First-principles data

Within HSE06, Ge₄SSe₂Te (space group R3m) is found to have a calculated electronic band gap of 0.56 eV.

Within r2SCAN+D4, C10H8 (space group P21/c) is found to have a calculated electronic band gap of 3.21 eV. In the lab, C10H8 (P21/c) shows a band gap of 5.5 eV (upper end of the quoted range of measured gaps).

Within CAM-B3LYP, C₁₀H₁₄MgN₄O₈ (space group P1̄) ((001)-plane biaxial strain: +1.5%, cell clamped out of plane) is found to have a calculated electronic band gap of 8.10 eV.

SrCa₅Pt₃Li₃ (space group Cm) (at 0.5 GPa) was studied in r2SCAN+SOC, where its calculated electronic band gap equals 0.00 eV.

Within HSE06, Pd₂Co₃Pt₂Ni (space group I4̄m2) (-1.5% equibiaxial strain in (100)) is found to have a calculated electronic band gap of 0.00 eV.

Within AK13, SeOI2 (space group Pmmn) is found to have a calculated electronic band gap of 1.53 eV.

silicon monosulfide (space group Cmc2₁) ([100] axis strained by +2.25%, remaining dimensions unchanged) was studied in HSE06+D3(BJ) (remark: doubtful: the cells may differ in a second way, such as a distortion that only some of them made, so their differences needn't come from the stated change), where its calculated electronic band gap equals 0.66 eV.

HfPdBi (space group P-62m) was studied in PBEsol, where its calculated electronic band gap equals 0.00 eV.